Simulation summary

Crystal & expt. & Functional & Volume [Å³/atom] \\
\hline
L12 Pd₃V & Pd3V (I4/mmm): volume = 14.34 Å³/atom (diffraction) & MS1 & 14.4 \\